We ran optB88-vdW on GaAlP2 (P-4m2) and found that its polycrystalline transverse sound velocity is 3.979 km s⁻¹ and its elastic Debye temperature θ_D is 476.9 K. We ran PBEsol on Sr2TiNbO6 (P4/mmm) and found that its N(E) within ~0.2 eV of E_F is 0.191 states/eV per atom, its G_VRH is 104.1 GPa, its aggregate Young's modulus Y (VRH) is 263.2 GPa, its C11 is 374.4 GPa, its C12 is 97.16 GPa and its C13 is 93.99 GPa. We ran PBE on TiCoIrAl (Pmmm) ((010) in-plane biaxial strain of -1%) (remark: doubtful) and found that its strain energy E_s is 3.272 meV atom⁻¹. We ran PBE on Al6C3P2 (R-3m) and found that its calculated band-gap energy is 0.00 eV. When LiYTe2 (R3m) is calculated with HSE06, the calculated direct band gap is 2.820 eV. When NiO (Fm-3m) is measured, the volume is 9.11 Å³/atom (diffraction). We ran LDA on NiO (P42/mmc) and found that its cell volume per atom is 9.2 Å3/atom. Experimentally, BeF2 (P6222) has a = 4.9, c = 5.38 Å (diffraction). Experimentally, BeF2 (amorphous) has a density of 1.98 g/cm³. We ran PBEsol on beryllium difluoride (P6_222) and found that its lattice constant a is 4.884 Å, its unit-cell edge length c is 5.351 Å, its ρ is 2.118 g/cc and its mean NN distance is 1.551 Å. We ran PBEsol on Si2CGe (Cm) and found that its N(E) within ~0.4 eV of E_F is 0.162 states/eV per atom. When Hf2SnSiO8 (I-4m2) ((001) in-plane biaxial strain of +1.5%) is calculated with PBE, the lattice constant a is 6.848 Å, the unit-cell edge length c is 6.358 Å, the ρ is 7.037 g/cc, the mean NN distance is 1.860 Å, the shortest Si–neighbor distance in the first coordination shell is 1.662 Å and the largest Si–ligand distance in the first coordination shell is 1.662 Å. When tin monocarbide (P6_3/mmc) is calculated with PET-OMat-S+D3(BJ) (machine-learned potential), the E_form is 1.31 eV per atom. When WTiO4 (I-4m2) ((001) in-plane biaxial strain of +1%) is calculated with SCAN, the N(E) within ~0.2 eV of E_F is 0.356 states/eV per atom. We ran PBE0@PBE on CaSnO2 (P4mm) (cell parameters taken from PbSnO2) and found that its calculated direct band gap is 3.408 eV. When RuCoRh (P3m1) is calculated with MACE-MPA-0 (machine-learned potential), the G_VRH is 145.2 GPa, the aggregate Young's modulus Y (VRH) is 368.4 GPa, the C11 is 504.0 GPa, the C12 is 179.2 GPa, the C13 is 138.1 GPa and the C33 is 475.4 GPa. We ran PBEsol on CsLiSnN2 (P-4m2) (+0.5% biaxial strain in the (001) plane) and found that its cell volume per atom is 19.1 Å3/atom. We ran PBEsol on Ru2GeSi (P4/mmm) (-2% biaxial strain in the (110) plane) (remark: doubtful) and found that its ⟨v_F⟩ is 7.597 10⁵ m/s. When Mg2Pb2SSeTe2 (P4mm) is calculated with MACE-MPA-0 (machine-learned potential) (remark: doubtful: it includes the strain energy of another functional's geometry), the E_form is -0.64 eV per atom. When RbI (Fm-3m) is measured, the electron mass is 0.72 m_e (polaron mass, low temperature, cyclotron resonance). When B2 rubidium iodide is calculated with GLLB-SC, the m_e* is 0.33 m₀. We ran MS2 on K2CaH2I2 (P4/mmm) and found that its calculated direct band gap is 4.004 eV. When ZnNiCo4S8 (F-43m) is calculated with PBE (remark: doubtful), the N(E) within ~0.4 eV of E_F is 0.525 states/eV per atom. When Si3C (P-4m2) is calculated with GFN1-xTB (tight binding) (remark: without LO-TO splitting), the highest phonon wavenumber at q = 0 (without LO–TO splitting) is 525 1/cm. When CaPd2 (Fd-3m) (cell parameters taken from BaPd2) is calculated with LDA, the calculated band-gap energy is 0.00 eV. We ran PBEsol on WMoIr2Co4 (Amm2) (+2.4% shear strain between [001] and [100]) and found that its mean NN distance is 2.524 Å, its shortest Ir–neighbor distance in the first coordination shell is 2.539 Å and its largest Ir–ligand distance in the first coordination shell is 2.711 Å. We ran vdW-DF on Sr2ZrTiO6 (Amm2) and found that its calculated band-gap energy is 2.83 eV. Experiment gives In (I4/mmm) a volume of 25.49 Å³/atom (diffraction). We ran PET-OMat-S (machine-learned potential) on indium metal (R-3m) and found that its cell volume per atom is 28.1 Å3/atom. We ran LDA on B1-molybdenum mononitride (Fm-3m) (remark: doubtful: it includes the strain energy of another functional's geometry) and found that its E − E(P63/mmc) is 390.9 meV atom⁻¹. When ZnHgSeTe (P3m1) is calculated with PET-MAD-S 1.6 (machine-learned potential) (remark: without LO-TO splitting), the highest phonon wavenumber at q = 0 (without LO–TO splitting) is 203 1/cm. We ran PBEsol on InGa3Al2N6 (P3m1) ((0001) in-plane biaxial strain of -1.5%) and found that its m_e* is 0.21 m₀. We ran PBE on WCoSi2 (P4/mmm) (remark: doubtful) and found that its ⟨v_F⟩ is 3.679 10⁵ m/s. We ran WC on Zn3PBi (Pmm2) ((001) in-plane biaxial strain of +0.8%) and found that its calculated band-gap energy is 0.00 eV. We ran HSE06 on HfTi2TaO8 (Imm2) (on the lattice of HfTi2VO8) and found that its net spin moment is 0.08 μ_B/atom. When tetragonal zirconium oxide sulfide (P4/nmm) (uniaxially strained by -3% along [110], zero transverse strain) is calculated with PBEsol (remark: without LO-TO splitting), the highest phonon wavenumber at q = 0 (without LO–TO splitting) is 619 1/cm. We ran PBE on Li2MnCoP2 (P-4m2) and found that its C33 is 114.4 GPa, its C44 is 34.21 GPa, its polycrystalline Poisson's ratio ν (Hill average) is 0.238, its isotropic aggregate V_P is 6.065 km s⁻¹, its polycrystalline transverse sound velocity is 3.554 km s⁻¹ and its elastic Debye temperature θ_D is 493.2 K.